When Hf substituting for La in LaScZn2 (P4/mmm) (1 in 8) is calculated with r2SCAN, the lattice constant a is 3.467 Å, the lattice constant c is 7.178 Å, the mean distance from the doped site to its 14 nearest neighbours is 3.270 Å and the change in volume per atom is -2.477 %.

We ran HSE06 on PbCd2SeTe2 (Cm) and found that its lattice constant a is 15.48 Å, its lattice constant b is 4.546 Å, its lattice constant c is 6.656 Å, its density is 5.802 g/cm³, its mean distance to the nearest neighbour is 2.787 Å and its β of the conventional cell is 110.6 °.

We ran r²SCAN+rVV10 on Te-site Sb (SbTe) (site 1 of 4) in WTiMo2Te8 (P-6m2) (1 out of 24) and found that its lattice constant a is 3.598 Å, its lattice constant c is 27.78 Å, its mean distance from the doped site to its 3 nearest neighbours is 2.746 Å and its change in volume per atom is -0.995 %.

We ran r2SCAN on Re-site Mn (MnRe) in KReBr6 (R-3) (1 out of 4) and found that its lattice constant a is 6.965 Å, its lattice constant c is 18.85 Å, its mean distance from the doped site to its 6 nearest neighbours is 2.453 Å and its change in volume per atom is -1.186 %.

When HfTiGe2O8 (Imm2) is calculated with HSE06, the lattice constant a is 6.386 Å, the lattice constant b is 6.496 Å and the lattice constant c is 6.009 Å.

When ZrMoO4 (Cmmm) is calculated with r2SCAN, the lattice constant a is 6.709 Å, the lattice constant b is 6.742 Å and the lattice constant c is 3.229 Å.

When Al-site Hg (HgAl) in Nb2AlC MAX phase (P6_3/mmc) (1 out of 8) is calculated with r2SCAN, the lattice constant a is 3.112 Å, the lattice constant c is 14.03 Å, the mean distance from the doped site to its 12 nearest neighbours is 3.019 Å and the change in volume per atom is 1.142 %.

We ran r2SCAN on vanadium-site W (W_V) in β-Cu3V2O8 (1 out of 4) (remark: not the ground state) and found that its lattice constant a is 6.293 Å, its lattice constant b is 8.008 Å, its lattice constant c is 6.516 Å, its mean distance from the doped site to its 4 nearest neighbours is 1.785 Å and its change in volume per atom is 3.190 %.

When Sn-site In (InSn) in Zr5Pb3Sn (P6_3/mcm) (1 out of 4) is calculated with r2SCAN, the lattice constant a is 8.922 Å, the lattice constant c is 6.021 Å, the mean distance from the doped site to its 8 nearest neighbours is 2.931 Å and the change in volume per atom is -0.118 %.

We ran PBEsol on U-site La (LaU) in rock-salt UAs (1 out of 16) and found that its lattice constant a is 5.713 Å, its mean distance from the doped site to its 6 nearest neighbours is 2.923 Å and its change in volume per atom is 1.369 %.

We ran r2SCAN on MgHg4SeTe4 (Imm2) and found that its lattice constant a is 4.586 Å, its lattice constant b is 4.594 Å and its lattice constant c is 31.98 Å.

When Au-site Ni (NiAu) in yuanjiangite (AuSn) (1 out of 16) is calculated with r2SCAN, the lattice constant a is 4.326 Å, the lattice constant c is 5.557 Å, the mean distance from the doped site to its 8 nearest neighbours is 2.703 Å and the change in volume per atom is -2.125 %.

When S-site Cl (ClS) in CsGdS2 (P6_3/mmc) (1 out of 16) is calculated with PBEsol, the lattice constant a is 4.087 Å, the lattice constant c is 15.81 Å, the mean distance from the doped site to its 3 nearest neighbours is 2.905 Å and the change in volume per atom is 0.345 %.

When Se-site Cl (ClSe) in Pb8SSe3Te4 (R-3m) (1 out of 6) is calculated with r2SCAN, the lattice constant a is 9.018 Å, the lattice constant c is 21.67 Å, the mean distance from the doped site to its 6 nearest neighbours is 3.179 Å and the change in volume per atom is 0.348 %.

When TaSe2 (Cmce) is calculated with rVV10, the lattice constant a is 3.502 Å, the lattice constant b is 6.048 Å, the lattice constant c is 26.00 Å, the density is 8.177 g/cm³, the mean distance to the nearest neighbour is 2.633 Å and the mean spacing of the layers is 6.499 Å. When TaSe2 (2H, P63/mmc) is measured, the density is 8.66 g/cm³.

When Mn3WO6 (R3) is calculated with r2SCAN, the lattice constant a is 5.284 Å and the lattice constant c is 14.03 Å. In the lab, it shows a = 5.323, c = 14.059 Å (Ni3TeO6-type, 290 K, hexagonal setting, combined synchrotron X-ray and neutron powder Rietveld refinement).

When a (110) film of TaNbWMo (about 9 Å thick) is calculated with PBEsol, the lattice constant a is 4.523 Å, the lattice constant b is 6.415 Å, the mean distance to the nearest neighbour is 2.711 Å and the height between the outermost atoms is 6.719 Å.

When ZrAgZnSn (Pmmm) is calculated with r2SCAN, the lattice constant a is 4.113 Å, the lattice constant b is 4.228 Å and the lattice constant c is 4.388 Å.

We ran r2SCAN on YNiB4 (I4/mmm) and found that its lattice constant a is 7.511 Å and its lattice constant c is 8.508 Å. Experiment gives it a = 7.535, c = 8.526 Å (298 K).

When Sc4PdZnAl2 (R-3m) is calculated with r2SCAN, the lattice constant a is 4.748 Å and the lattice constant c is 23.23 Å.

We ran PBEsol on Ga-site Ti (TiGa) in InGaAsSb (P3m1) (1 out of 9) and found that its lattice constant a is 4.316 Å, its lattice constant c is 7.093 Å, its mean distance from the doped site to its 4 nearest neighbours is 2.623 Å and its change in volume per atom is 0.614 %.

When Ba2Mg2As2O (I4/mmm) is calculated with HSE06, the lattice constant a is 4.423 Å, the lattice constant c is 16.87 Å, the density is 4.921 g/cm³, the mean distance to the nearest neighbour is 2.557 Å and the mean distance from As to its 8 nearest neighbours is 3.073 Å.

When In substituting for Ga in Sc2Ir3Ga (P-3m1) (1 in 6) is calculated with r2SCAN, the lattice constant a is 4.458 Å, the lattice constant c is 10.94 Å, the mean distance from the doped site to its 8 nearest neighbours is 2.784 Å and the change in volume per atom is 1.101 %.

When Ba2CoSi2O7 (P-421m) is calculated with r2SCAN, the lattice constant a is 8.228 Å and the lattice constant c is 5.413 Å. Measurements on it find a = 8.171, c = 5.337 Å (293 K, diffraction).

When Pb-site Na (NaPb) (site 1 of 3) in Pb6Se5Te (P-3m1) (1 out of 18) is calculated with r2SCAN, the lattice constant a is 4.384 Å, the lattice constant c is 21.62 Å, the mean distance from the doped site to its 6 nearest neighbours is 3.086 Å and the change in volume per atom is -1.238 %.

We ran r2SCAN on Ge-site Si (SiGe) (6-fold site) in Cs2Ge3Te5 (C2/m) (1 out of 9) and found that its lattice constant a is 17.75 Å, its lattice constant b is 4.368 Å, its lattice constant c is 11.29 Å, its mean distance from the doped site to its 6 nearest neighbours is 2.916 Å and its change in volume per atom is -0.471 %.

When LiSrP (P6_3/mmc) is calculated with HSE06, the lattice constant a is 4.361 Å, the lattice constant c is 8.037 Å, the density is 3.150 g/cm³, the mean distance to the nearest neighbour is 2.752 Å and the shortest distance between two atoms is 2.518 Å.

When AcOH (R-3m) is calculated with r2SCAN, the lattice constant a is 4.202 Å and the lattice constant c is 20.86 Å.

We ran r2SCAN on Fe-site Ru (RuFe) (next to 4 Fe and 8 Pd) in Fe3Pd4Ni (C2/m) (1 out of 12) and found that its lattice constant a is 5.404 Å, its lattice constant b is 5.404 Å, its lattice constant c is 7.907 Å, its mean distance from the doped site to its 12 nearest neighbours is 2.698 Å and its change in volume per atom is 0.451 %.

When Zn-site In (InZn) in MgZnO2 (P3m1) (1 out of 9) is calculated with r2SCAN, the lattice constant a is 3.285 Å, the lattice constant c is 5.191 Å, the mean distance from the doped site to its 4 nearest neighbours is 2.106 Å and the change in volume per atom is 2.566 %.

We ran r2SCAN on Ru2PtCuAl2 (P4/mmm) and found that its lattice constant a is 3.015 Å, its lattice constant c is 8.827 Å, its density is 10.65 g/cm³, its mean distance to the nearest neighbour is 2.563 Å and its shortest distance between two atoms is 2.534 Å.

When kyanite (Al2SiO5) (P-1) is calculated with HSE06, the lattice constant a is 5.572 Å, the lattice constant b is 7.125 Å and the lattice constant c is 7.849 Å. Measurements on it find a = 7.12, b = 7.848, c = 5.574 Å (single crystal, single-crystal X-ray diffraction, on the paper's own axes).